{"compound": "TiNbRu₂", "space_group": "P4/mmm", "method": "MACE-MPA-0 (machine-learned potential)", "remark": "without LO-TO splitting", "highest optical phonon frequency at Γ [1/cm]": 279}
{"compound": "HfTiO4", "space_group": "P-4m2", "method": "SevenNet-l3i5 (machine-learned potential)", "average volume per atom [A^3/atom]": 10.7}
{"compound": "Ruddlesden–Popper Sr₃Ti₂O₇", "space_group": "I4/mmm", "system": "under biaxial strain of -2% in the (001) plane", "method": "rigid-ion Morse (force field)", "strain energy per atom [meV atom⁻¹]": 7.540, "direction-averaged in-plane stress σ_ip (positive for tension) [GPa]": -4.791}
{"compound": "Hf₂NbMoN₄", "space_group": "P3m1", "method": "DFT-PBE", "lattice parameter a [Å]": 3.006, "lattice parameter c [Å]": 11.54, "ρ [g/cm^3]": 11.07, "mean nearest-neighbour (NN) spacing [Å]": 2.249, "shortest Hf nearest-neighbour distance [Å]": 2.261, "longest Hf–neighbour distance in the first coordination sphere [Å]": 2.276}
{"compound": "Fe", "space_group": "Fm3̄m", "lab value": "volume 11.58 Å³/atom (diffraction)", "method": "DFT-r2SCAN", "remark": "doubtful", "average volume per atom [A^3/atom]": 10.1}
{"compound": "V₃S₄", "space_group": "C2/m", "method": "DFT (LDA)", "D(E) averaged from about 0.2 eV below to about 0.2 eV above E_F [states/eV per atom]": 0.669, "electron spin polarization in an energy window around E_F [%]": 3.31, "highest spin moment of any atom [μ_B]": 1.179}
{"compound": "PbSnO3", "space_group": "P4mm", "lab value": "PbSnO3 (Fd-3m): band gap 2.8 eV (powder, UV-vis diffuse reflectance)", "method": "DFT-PBEsol", "calculated band-gap energy [eV]": 1.14}
{"compound": "Fe2PtCo", "space_group": "Pmmm", "method": "DFT-PBE", "ΔE_f [eV per atom]": -0.09}